First-principles data

PBEsol gives δ-WN in P-6m2 an atomic volume of 10.1 Å^3/atom. When it is measured, the volume is 10.23 Å³/atom (diffraction).